DFT results

Crystal & Space group & System & Method & Result & experiment \\
\hline
HfTiZr2O8 & #121 & neutral point defect Ti_Zr, supercell of 24 atoms & HSE06 hybrid DFT & computed largest energy gap near the Fermi level 4.713 eV; computed energy separation between the highest filled and lowest empty states 4.713 eV & - \\
Hg2Zn3S4Se & #8 & - & HSE06@PBE & computed largest energy gap near the Fermi level 1.259 eV; computed energy separation between the highest filled and lowest empty states 1.259 eV & - \\
ordered Ge0.625Si0.375 & #156 & - & SCAN & computed largest energy gap near the Fermi level 0.533 eV; computed energy separation between the highest filled and lowest empty states 0.533 eV & - \\
ordered Ge0.5Si2.5N4 & #6 & point defect C_N (site 6 of 8), 1 in every 16 substituted & HSE06@PBE & computed largest energy gap near the Fermi level 2.868 eV; computed energy separation between the highest filled and lowest empty states 1.812 eV; total magnetic moment per cell 1 Bohr magnetons; maximum spin magnetic moment on a single atom 0.226 Bohr magnetons & - \\
rock salt MgSe & #225 & point defect I_Se, 1 in every 27 substituted & DFT (PBE) & computed largest energy gap near the Fermi level 1.726 eV; computed energy separation between the highest filled and lowest empty states 0.000 eV & undoped MgSe (zinc blende, F-43m): band gap 4.05 eV (300 K) \\
CdZn2S3 & I-4m2 & - & DFT (PBEsol) & computed largest energy gap near the Fermi level 1.563 eV; computed energy separation between the highest filled and lowest empty states 1.563 eV & - \\
InGa2N3 & #156 & - & HSEsol & computed largest energy gap near the Fermi level 1.359 eV; computed energy separation between the highest filled and lowest empty states 1.359 eV & - \\
CdI2-type HfS2 & - & point defect Ti_Hf, 1 in every 9 substituted & HSE06+D3(BJ) & computed largest energy gap near the Fermi level 1.416 eV; computed energy separation between the highest filled and lowest empty states 1.416 eV & undoped HfS2 (CdI2-type layered hexagonal, P-3m1): band gap 2.01 eV (single crystal, 300 K, optical absorption) \\